Simulation summary

NiCuTe (space group F$\bar{4}$3m, #216), pressure: 5 GPa / SevenNet-l3i5 (machine-learned potential) (remark: without LO-TO splitting) / top zone-centre optical mode: 185 cm^-1
HfFeIrZn (space group F$\bar{4}$3m, #216), same cell size and shape as TiFeIrZn / r²SCAN (remark: doubtful: the run may have ended in a false, metastable or unconverged electronic or spin state) / lowest ω$_{opt}$(Γ) (< 0 if imaginary): -159.3 cm^-1
La$_2$YO$_3$ (space group P$\bar{3}$m1, #164) / HSE / cell volume per atom: 15.8 Å3/atom
Na3LiBe2S4 (space group Cm) / GGA-PBEsol / K$_0$: 41 GPa
KSc$_2$FeO$_6$ (space group R$\bar{3}$, #148), same cell size and shape as KLa$_2$FeO$_6$ / GGA-PBEsol / average nearest-neighbour interatomic distance: 2.020 angstrom / average of the 6 shortest interatomic distances from the Sc site: 2.162 angstrom
TiTa$_3$ (space group Immm, #71), pressure: 8 GPa / PET-OMAD-S (machine-learned potential) / lowest ω$_{opt}$(Γ) (< 0 if imaginary): 74.42 cm^-1
LuCuSi (space group P6$_3$mc, #186), biaxially strained by +3% in the (0001) plane / r2SCAN+SOC / cell volume per atom: 17.5 Å3/atom; vs experiment: unstrained LuCuSi (P63/mmc): volume = 17.33 Å³/atom (diffraction)
CaScRh$_2$ (space group P4/mmm, #123) / GGA-PBEsol / polycrystalline shear modulus in the Voigt-Reuss-Hill approximation: 43.60 GPa / Hill-averaged Young's modulus: 114.8 GPa / C$_{11}$: 172.6 GPa / C$_{12}$: 72.69 GPa / C$_{13}$: 73.68 GPa / C$_{33}$: 152.8 GPa
SrCaCl$_2$ (space group R$\bar{3}$m, #166) / DFT-LDA (remark: without LO-TO splitting) / top zone-centre optical mode: 259 cm^-1
CuAgAl2O4 (space group P-6m2), 1 + 1 superlattice / GGA-PBEsol (remark: doubtful) / directional harmonic mean hole mass ⟨1/m$_h$*⟩⁻¹: 6.615 m₀
ZrNbW$_2$Ge$_2$ (space group P4mm, #99) / r2SCAN+SOC / ΔE$_f$: -0.30 eV/atom
In$_2$GaAl$_2$P$_5$ (space group I$\bar{4}$m2, #119), [110], [001] shear strain component = +1.5% / RS-DDH / calculated minimum vertical band gap: 2.183 eV
Cs$_2$AgAuTe$_2$ (space group P$\bar{6}$m2, #187) / HSE (remark: doubtful: the gap is so narrow that the bands may be inverted) / directional harmonic mean hole mass ⟨1/m$_h$*⟩⁻¹: 0.054 m₀
MgCu$_2$Ga (space group P4/mmm, #123) / HSE / K$_0$: 85 GPa
TiTaZn2 (space group P4/mmm) / HISS / calculated band gap: 0.00 eV
Ga$_3$Al$_3$P$_4$As$_2$ (space group P3m1, #156) / GGA-PBEsol / cell volume per atom: 21.1 Å3/atom
half-Heusler ScPtSb / GGA-PBEsol / K$_0$: 126 GPa
Rb$_3$AuI$_2$ (space group Immm, #71) / r²SCAN / directional harmonic mean hole mass ⟨1/m$_h$*⟩⁻¹: 3.593 m₀
BaMgAu$_2$Zn$_2$ (space group P$\bar{3}$m1, #164) / r²SCAN / phonon-limited in-plane resistivity ρ$_{ab}$ at 300 K: 13.46 μΩ cm / electron-phonon coupling constant λ: 0.487 / electronic MFP λ$_e$ (T = 300 K): 7.729 nm
K$_2$TeO$_4$ (space group I4/mmm, #139) / GGA-PBEsol (remark: without LO-TO splitting) / top zone-centre optical mode: 706 cm^-1
Fe$_3$Cu (space group I4/mmm, #139) / HSE / calculated band gap: 0.00 eV
LaGaSiN (space group P4/nmm, #129) / PET-OMat-S (machine-learned potential) (remark: without LO-TO splitting) / top zone-centre optical mode: 799 cm^-1
Cd2Zn2SSe3 (space group Amm2) / r²SCAN / effective mass of electrons: 0.12 m₀
CaO$_2$ (space group Cmcm, #63), biaxially strained by +1.5% in the (001) plane / TASK / calculated band gap: 4.02 eV
TiCu$_7$ (space group Fm$\bar{3}$m, #225) / HSE (remark: doubtful) / cell volume per atom: 12.8 Å3/atom
NbCoGa$_2$ (space group P4/mmm, #123), -3% axial strain along [100] at fixed cross-section / MACE-MPA-0 (machine-learned potential) / lowest ω$_{opt}$(Γ) (< 0 if imaginary): 130.6 cm^-1
RbLiMgO$_2$ (space group C2/m, #12) / GGA-PBEsol (remark: without LO-TO splitting) / top zone-centre optical mode: 600 cm^-1
TiCoAg (space group I4mm, #107) / HSE12s (remark: doubtful) / calculated minimum vertical band gap: 0.620 eV
Al$_4$AsP$_3$ (space group Pmm2, #25) / HSE / effective mass of electrons: 0.30 m₀
NiAs-type PtSn / PET-OMat-S (machine-learned potential) / cell volume per atom: 20.8 Å3/atom; vs experiment: volume = 19.91 Å³/atom (diffraction)
Rb2ZrCl2Br4 (space group C2/m) / GGA-PBEsol (remark: doubtful) / directional harmonic mean hole mass ⟨1/m$_h$*⟩⁻¹: 1.678 m₀
Ti$_4$W$_5$ (space group P$\bar{3}$m1, #164) / HSE / mean density of states in a window of roughly ±0.2 eV centred on E$_F$: 0.892 states/eV per atom